DFT results

Task: estimate the r2SCAN result for ZnTe (space group No. 181).
Answer: volume 26 Å³/atom
As measured, ZnTe (F-43m) has a volume of 28.08 Å³/atom (diffraction).

Task: estimate the MS2 result for Nb3Si (space group Pm-3m).
Answer: volume 17 Å³/atom
Experiment gives it a volume of 18.79 Å³/atom (diffraction).

Task: estimate the PBE result for ordered CuIn0.5Al0.5O2 (space group No. 12).
Answer: volume 12 Å³/atom

Task: estimate the MACE-MPA-0 (machine-learned potential) result for Ca2Zn3O5 (space group Immm) (at 8 GPa).
Answer: volume 12 Å³/atom

Q: What does PBE+D3(BJ) give for Li3LaBi2 (space group No. 164)?
A: The volume is 23 Å³/atom.
Measurements on Li3LaBi2 (P-3m1) find a volume of 24.06 Å³/atom (200 K, diffraction).

Q: What does rev-vdW-DF2 give for MgSnO2 (space group No. 99)?
A: The volume is 18 Å³/atom.

Task: estimate the SevenNet-l3i5 (machine-learned potential) result for Ga (space group Cmce) (+1.2% biaxial strain in the (100) plane).
Answer: volume 20 Å³/atom
As measured, unstrained Ga (Cmce) has a volume of 19.59 Å³/atom (diffraction).

Q: What does PBE give for SrHg2Si2 (space group No. 139)?
A: The volume is 23 Å³/atom.

Q: What does r2SCAN give for Hf8C3N3 (space group No. 12) (-1% (001) biaxial strain)?
A: The volume is 13 Å³/atom.

Q: What does MEAM (force field) give for MnFeCo3Ni3 (space group P4mm) (+0.75% biaxial strain in the (001) plane)?
A: The volume is 11 Å³/atom.

Q: What does SevenNet-l3i5+D3(BJ) (machine-learned potential) give for In6AlAs4Sb3 (space group No. 44) (-0.5% (001) biaxial strain)?
A: The volume is 30 Å³/atom.

Task: estimate the PBE result for Bi2TiWO8 (space group C2) (+2.4% uniaxial strain along [010]).
Answer: volume 14 Å³/atom

Q: What does PET-MAD-S 1.6 (machine-learned potential) give for Sn3Pb3Si2 (space group No. 156)?
A: The volume is 33 Å³/atom.

Task: estimate the PBE result for ordered InP0.5Sb0.5 (space group No. 156).
Answer: volume 31 Å³/atom

Task: estimate the PBEsol result for ordered CdS0.8Te0.2 (space group No. 160) (-1.5% [0001] uniaxial strain).
Answer: volume 26 Å³/atom

Q: What does PET-OMAD-S (machine-learned potential) give for LiGaS2 (space group P21)?
A: The volume is 20 Å³/atom.
In experiments on LiGaS2 (Pna21), the volume is 19.90 Å³/atom (diffraction).

Task: estimate the PBEsol+D3 result for ordered Mg0.25Cd0.25Zn0.5O (space group No. 1).
Answer: volume 13 Å³/atom

Q: What does LDA give for VNiSi (space group No. 216)?
A: The volume is 13 Å³/atom.

Q: What does PBE give for Al2AsBi (space group No. 115)?
A: The volume is 28 Å³/atom.

Q: What does PET-MAD-S 1.6 (machine-learned potential) give for ordered In0.75Ga0.25Se (space group No. 65)?
A: The volume is 25 Å³/atom.

Task: estimate the MACE-MPA-0 (machine-learned potential) result for TiRuO4 (space group No. 14) (+1% (010) biaxial strain).
Answer: volume 10 Å³/atom

Q: What does r2SCAN give for Sc3V3Tl2C2 (space group No. 115) (+1% (110) biaxial strain) (remark: doubtful)?
A: The volume is 17 Å³/atom.

Q: What does SevenNet-l3i5 (machine-learned potential) give for GaAl5PAs5 (space group P3m1) (-2.25% biaxial strain in the (0001) plane)?
A: The volume is 18 Å³/atom.

Task: estimate the PBEsol result for SnSi4C5 (space group P3m1).
Answer: volume 11 Å³/atom

Q: What does PET-MAD-S 1.6 (machine-learned potential) give for ordered In0.5Ga0.25Al0.25N (space group No. 156)?
A: The volume is 13 Å³/atom.

Q: What does rigid-ion Morse (force field) give for ZrO2 (space group P42/nmc) (+1.2% biaxial strain in the (001) plane) (remark: doubtful)?
A: The volume is 11 Å³/atom.
When unstrained ZrO2 (P42/nmc) is measured, the volume is 11.13 Å³/atom (diffraction).

Q: What does PBEsol give for Zn2PBr (space group No. 187)?
A: The volume is 22 Å³/atom.

Task: estimate the PBE result for PdMg4 (space group No. 68).
Answer: volume 22 Å³/atom

Task: estimate the LDA result for NbW2Mo3 (space group No. 12).
Answer: volume 15 Å³/atom

Task: estimate the LDA result for Ca2Cu3O4Cl2 (space group No. 139).
Answer: volume 15 Å³/atom

Task: estimate the PET-OMAD-S (machine-learned potential) result for Ti2HfCN2 (space group No. 156).
Answer: volume 10 Å³/atom

Task: estimate the SevenNet-l3i5 (machine-learned potential) result for PbCdSSe (space group No. 160).
Answer: volume 25 Å³/atom